compound & symmetry & case & theory & remark & result & lab value \\
\hline
monoclinic Cs2C2O4 & P21/c, #14 & (1 0 2) slab & r2SCAN+rVV10 & - & surface formation energy 0.32 J/m2 & - \\
tetragonal BaHI & P4/nmm, #129 & - & r2SCAN+rVV10 & - & heat of formation -1.47 eV atom⁻¹ & - \\
Ra3ZnTe4 & Pnma & (012) surface & r2SCAN+rVV10 & - & surface formation energy 0.47 J/m2 & - \\
orthorhombic La2PbBi & Pmmn, #59 & (0 0 1) slab & RPBE & on the La side of (001), next to La and Pb & RPBE energy barrier for dissociative chemisorption of N2(g) 1.25 eV & - \\
trigonal AgHf3Ti8S16 & P-3m1, #164 & - & r2SCAN & - & modulus of rigidity (G) 28 GPa; E-modulus 73 GPa & - \\
orthorhombic TiMnCo & Imma, #74 & (1 2 1) slab & r2SCAN & - & surface formation energy 2.31 J/m2 & - \\
TiO2 & P21/c & - & HSE06 & - & calculated smallest valence-to-conduction band separation at the same k-point 3.95 eV; mass per unit volume 4.35 g/cm3; decomposition energy (negative if stable) 33 meV per atom & TiO2 (anatase, I41/amd): smallest direct gap 3.98 eV (experiment quoted from earlier work); TiO2 (phase not stated): density 4.26 g/cm³ \\
Ac2Te2O7 & Fd-3m & (111) surface & r2SCAN & perhaps lowered by a distortion & surface formation energy 0.21 J/m2 & - \\
triclinic Cu13O7 & P-1, #2 & - & r2SCAN+U+rVV10 & - & magnetic moment per atom 0.00 μB/atom & - \\
tetragonal Ga2AlGe3As3O18 & P42nm, #102 & - & G0W0 with spin-orbit coupling & - & calculated bandgap energy 4.25 eV & - \\
rhombohedral Ca3MoO6 & R-3c, #167 & element: Li & r2SCAN & - & Li insertion capacity 42 mAh/g & - \\
monoclinic Be15PtSe16 & C2/m, #12 & - & r2SCANh & - & calculated bandgap energy 2.40 eV & - \\
triclinic Sr8Bi3SbTe2 & P1, #1 & - & r2SCAN+rVV10 & - & heat of formation -1.43 eV atom⁻¹ & - \\
triclinic Ag8Au2Te5Br30 & P-1, #2 & - & r2SCAN & - & B0 8 GPa & - \\
TlY2Cl7 & P21/c & - & HSE06 & - & calculated bandgap energy 5.48 eV & - \\
monoclinic CsNb30C17O6 & C2/m, #12 & - & r2SCAN & - & cell volume per atom 14.1 Å^3/atom & - \\
triclinic K2Au3Si4O8 & P-1, #2 & - & r2SCAN & - & heat of formation -2.07 eV atom⁻¹ & - \\
TlV8Se14S2 & P2/m & (101) surface & r2SCAN & - & surface formation energy 0.13 J/m2 & - \\
Mg29Ga2Te32 & P-42m & - & HSE06 & - & calculated bandgap energy 1.79 eV & - \\
InGaI3 & P21/c & (10-1) surface & r2SCAN+rVV10 & - & surface formation energy 0.17 J/m2 & - \\
B20 ReSi & - & - & PBEsol & - & cell volume per atom 13.5 Å^3/atom & volume 13.61 Å³/atom (diffraction) \\
triclinic GdAg8Ga7O8S8 & P1, #1 & - & r2SCAN & - & mass per unit volume 5.33 g/cm3; decomposition energy (negative if stable) 92 meV per atom; cohesive energy of the solid 4.08 eV atom⁻¹ & - \\
tetragonal Ba2ZnH2O2 & I4/mmm, #139 & - & HSE06 & - & magnetic moment per atom 0.00 μB/atom & - \\
ZrGeSi & Cmcm & - & r2SCAN & - & mass per unit volume 6.06 g/cm3; cohesive energy of the solid 5.37 eV atom⁻¹; DOS(EF) 0.215 per eV per atom & - \\
tetragonal Sc2CuC & P4/nmm, #129 & - & r2SCAN & - & B0 119 GPa & - \\
monoclinic TaNbIr5Zn2 & C2/m, #12 & - & r2SCAN & - & magnetic moment per atom 0.00 μB/atom & - \\
rhombohedral Yb3Cd2As2Se2 & R-3m, #166 & - & HSE06 & - & calculated smallest valence-to-conduction band separation at the same k-point 1.37 eV & - \\
monoclinic Li4Sr4Sb3As & Pm, #6 & - & r2SCAN+rVV10 & - & heat of formation -1.15 eV atom⁻¹ & - \\
monoclinic Na2MgGeO4 & Pc, #7 & - & r2SCAN & - & magnetic moment per atom 0.00 μB/atom & - \\
trigonal Cs3Sc8Th3Se16 & P3m1, #156 & - & PBEsol & - & B0 51 GPa & - \\
K3BiPa2O9 & Cmmm & (100) surface & r2SCAN & - & surface formation energy 1.13 J/m2 & - \\
orthorhombic BiCu2SbS4 & Pmn21, #31 & - & the RPA on parting layers (on PBEsol's orbitals, with r2SCAN+D4's spacing and relaxation) & - & exfoliation energy per unit area at the RPA level 57.6 meV/Å² & - \\